Formula	Space group	Case	measured	Theory	Remark	Result
HfSnSiGeO8	I-4	-	-	MACE-MPA-0 (machine-learned potential)	-	cell volume per atom 10 Å^3/atom
Na4MnFeCl8	P2/m	Pb-for-Na substitution (7-fold site), 25% Pb-doped	-	PBEsol	doubtful: the moment doesn't fit the electron count, so bands are partly filled on this k-mesh	cell spin magnetic moment 8.571 Bohr magnetons; largest on-site spin moment 4.228 Bohr magnetons
pyrite-type PtSb2	Pa-3	neutral Pt-on-Sb antisite, 24-atom cell	-	r2SCAN	-	D(E) averaged from about 0.4 eV below to about 0.4 eV above EF 0.222 states/eV per atom
ordered Mg0.5Zn0.5O	P3m1	neutral Mg antisite on the Zn site (site 2 of 2), supercell of 32 atoms	Mg0.5Zn0.5O (alloy): band gap = 4.5 eV (film, metastable solid solution)	PBE	-	calculated largest spacing between adjacent energy levels near the Fermi level 1.761 eV; calculated E_LUMO − E_HOMO 1.761 eV
CsRbSnF6	P3m1	(11-20)-oriented surface, 12.4 Å thick layer	-	PBE	-	calculated minimum direct energy gap 5.173 eV
NaCl-type NaI	-	(110)-oriented surface, 6.8 Å thick layer	-	PET-OMat-S+D3(BJ) (machine-learned potential)	-	γ_surf 0.3 J m⁻²
LiInTe2	P3m1	(11-20) surface, 9.2 Å film	-	HSE06	-	EA 4.2 eV
ordered W0.5Mo0.5S1.25Se0.75	P3m1	neutral interstitial W, supercell of 48 atoms	-	r2SCAN+rVV10	-	maximum displacement of a host atom from its unrelaxed position 3.177 Å
GeSi2O6	C2	neutral Ge-site vacancy, supercell of 36 atoms	-	HSE06@PBE	-	calculated largest spacing between adjacent energy levels near the Fermi level 3.510 eV; calculated E_LUMO − E_HOMO 1.032 eV; cell spin magnetic moment 4 Bohr magnetons; largest on-site spin moment 0.536 Bohr magnetons
cubic CdS	F-43m	-	band gap = 2.4 eV (sphalerite)	HSE06@PBE	-	calculated largest spacing between adjacent energy levels near the Fermi level 2.018 eV; calculated E_LUMO − E_HOMO 2.018 eV
YScSi2O7	C2/m	neutral interstitial Si, supercell of 44 atoms	-	HSE06	-	calculated largest spacing between adjacent energy levels near the Fermi level 2.760 eV; calculated E_LUMO − E_HOMO 2.471 eV
monoclinic KO3Cl	P2_1/m	-	-	r2SCAN	-	shortest interatomic distance d_min 1.491 Å
IrPtCu	P3m1	-	-	SCAN	doubtful	D(E) averaged from about 0.4 eV below to about 0.4 eV above EF 1.000 states/eV per atom
ordered GaSe0.5S0.5	R3m	free-standing 2D crystal, 2 ML	-	HSE06@PBE	doubtful	ionization potential (IP) 5.8 eV
VSnS4	P2/m	free-standing 2D crystal, 1 monolayer	-	PBE+D3(BJ)	-	D(E) averaged from about 0.2 eV below to about 0.2 eV above EF 0.446 states/eV per atom; spin polarization near the Fermi level 70.30 %; largest on-site spin moment 0.825 Bohr magnetons
HfZrNbGeO8	P222	-	-	PBE	-	formation energy referenced to the P422 phases of HfZrNb2O8 and HfZrGe2O8 -37.96 meV/atom
Zr2Ti2CrN5	Immm	(010)-oriented surface, 4.4 Å thick layer	-	r2SCAN	doubtful: it includes the strain energy of another functional's geometry	γ_surf 1.4 J m⁻²
ferroelectric LiNbO3	R3c	-	a = 5.15, c = 13.865 Å (diffraction), density = 4.7 g/cm³ (point group 3m, single crystal)	LDA	-	a-axis length 5.070 Å; unit-cell edge length c 13.69 Å; mass density 4.832 g/cm3; mean nearest-neighbour (NN) spacing 1.907 Å; shortest interatomic distance d_min 1.883 Å
TaNbC2	P-6m2	(11-20) surface, 7.4 Å film	-	PBEsol	-	γ_surf 2.6 J m⁻²
WTe2	-	sheet	-	PBEsol	-	vacuum work function 4.4 eV
Ge-III	-	(001)-oriented surface, d_slab = 7.2 Å, hydrogen termination	-	PBE	-	EA 3.7 eV
MgZn4S5	R3m	(11-20) surface, 5.7 Å film	-	PBEsol+D3(BJ)	-	calculated minimum direct energy gap 2.832 eV
CoFe	-	film, in (001) orientation,, slab thickness ca. 8 Å, Miller indices {110} in the underlying cubic lattice, Cu substitution at the outermost Fe positions	-	PBEsol	-	mean nearest-neighbour (NN) spacing 2.358 Å; thickness between the outermost atoms 5.999 Å; nearest-neighbor distance between a substituted site and the rest of the film 2.423 Å
Ge3N4	I-43d	neutral Ge-site vacancy, 28-atom supercell, N-rich conditions	-	LAK	doubtful: it includes the strain energy of another functional's geometry	formation energy E_f 7.4 eV